With DFT (PBEsol), we obtain for orthorhombic AlCaLaSi in #38 a net moment of 0.00 μB/atom. With DFT (r2SCAN), we obtain for orthorhombic SSeTi in #74 an energy of formation of -1.38 eV/atom. With r²SCAN+rVV10, we obtain for tetragonal Hf₃O₁₆PbSi₄ in #115 an energy of formation of -3.13 eV/atom. With DFT (r2SCAN), we obtain for monoclinic C₂Mn₅ in #15 a volume of 10.3 Å³/atom. Experiment gives it a volume of 9.66 Å³/atom (298 K, diffraction).